First-principles data

MgTe in Fm-3m
functional: DFT-LDA
calculated minimum direct band gap: 2.341 eV
experimental value: MgTe (F-43m): band gap 3.5 eV (quoted in the Experimental column of Table 1)